Simulation summary

Compound; Symmetry; System; observed; Functional; Remark; Result
Ni2W2Si3Ge; #99; -; -; WC; -; formation energy from the elements -0.06 eV atom⁻¹
KOsOBr4; #12; -1.6% uniaxial strain along [001]; -; r2SCAN+D3(BJ); -; "longest Br bond length in the first coordination shell 2.523 Å; ⟨ε⊥⟩ 0.367 %"
InGa3AsPSb2; #24; -; -; evGW0@r2SCAN; -; calculated energy band gap 0.78 eV
NbZr2Se3Te2S; #8; -; -; HSE06+D3(BJ); -; calculated energy band gap 0.00 eV
V6Pt7; R-3m; -; -; OFR2; doubtful: it includes the strain energy of another functional's geometry; formation energy from the elements -0.23 eV atom⁻¹
Al2O3 (aluminium oxide); #62; -; Al2O3 (R-3c): volume = 8.47 Å³/atom (diffraction); DFT (PBEsol); -; cell volume per atom 10.9 Å³ per atom
Hf2Pd3Ag; P4mm; -; -; DFT (PBEsol); without LO-TO splitting; highest phonon wavenumber at q = 0 (without LO–TO splitting) 189 1/cm
Hf3Ti2S5Se5; #8; -2% biaxial strain in the (010) plane; -; HISS; -; calculated minimum direct band gap 0.973 eV
ZnIrCl6; R-3; -; -; BEEF-vdW; doubtful: it includes the strain energy of another functional's geometry; formation energy from the elements -0.68 eV atom⁻¹
Mg4Zn3CdSe8; #5; -; -; r2SCAN meta-GGA; -; formation energy from the elements -1.13 eV atom⁻¹
Li2PdBr6; #148; -; -; PET-OMat-S+D3(BJ) (machine-learned potential); -; bulk elastic modulus 20 GPa
Zr3RuZn2; #139; I4/mmm order with 56% unlike pairs; -; HSE06 hybrid DFT; -; calculated energy band gap 0.00 eV